Compound	Symmetry	System	Method	Remark	Calculated band gap [eV]	experiment
Sn2ZrPb3O9	P4mm, no. 99	in the Pb3ZrTi2O9 lattice	rev-vdW-DF2	doubtful	2.15	-
ReMoS4	P-3m1, no. 164	pressurized to 1 GPa	PBE+D3(BJ)	-	0.00	-
cubic perovskite cesium lead bromide	-	-	GW (G₀W₀@LDA)	-	2.63	-
Zn4NiMn3	Cmmm, no. 65	-	LDA	-	0.00	-
AlSc5N6	C2/m, no. 12	-	PBEsol	doubtful: the gap is so narrow that the bands may be crossed or inverted	0.09	-
AlScN2	R-3m, no. 166	in the InAlN2 lattice	GW (G₀W₀@PBE)	-	2.16	-
V2LaLiO7	I-4m2, no. 119	-	GW (G₀W₀@PBE)	-	1.69	-
HgSnAsBi	R3m, no. 160	-	PBE	-	0.00	-
Al2GaAs3	P3m1, no. 156	+0.5% biaxial strain parallel to (0001)	GLLB-SC	-	1.81	-
zirconium diselenide (ZrSe2)	-	atomically thin sheet	HSEsol	-	1.24	-
In2GeSiO7	Cm	-	HSE06@PBE	-	3.95	-
gallium(II) sulfide (GaS)	-	atomically thin sheet, in the GaSe lattice	WC	-	1.20	-
MoW3S8	P-6m2, no. 187	+1% uniaxial deformation along [1-100]	PBE+D3(BJ)	-	0.81	Mo0.25W0.75S2 (alloy, P63/mmc): optical gap 1.9 eV (1 layer, reflectance contrast at room temperature)
Ga4CdZnSe8	C2, no. 5	in the ZnCdAl4Se8 lattice	HSE06@PBE	-	2.30	-
FeSnSr2O6	Fm-3m, no. 225	-	HSE06	-	0.00	-
GaIn3Se4	Cm, no. 8	-	HSE06@PBE	-	0.90	-
Cd2AsCl	R3m	+0.8% biaxial strain in the (0001) plane	WC	-	0.00	-
carbon (C)	Fd-3m, no. 227	+1.5% biaxial strain parallel to (111)	HSE06	-	5.26	unstrained C (diamond, Fd-3m): band gap 5.5 eV (300 K)
BiSb7Te12	R3m, no. 160	-1% biaxial strain parallel to (0001)	HSE06	-	0.20	-
SnGeCO	P3m1, no. 156	-	PBE	-	0.00	-
HfSSe	P3m1, no. 156	-	GW (G₀W₀@LDA)	-	1.11	-
Al3As2Sb	P3m1, no. 156	-4.5% biaxial strain parallel to (11-20)	PBE	doubtful: the gap is so narrow that the bands may be crossed or inverted	0.12	-
germanium (Ge)	Pm-3m, no. 221	pressurized to 10 GPa	GFN1-xTB (tight binding)	-	0.00	-
alpha-cristobalite SiO2	P41212	-	GW (G₀W₀@PBE)	-	8.71	SiO2 (phase not stated): band gap 9.0 eV (indirect)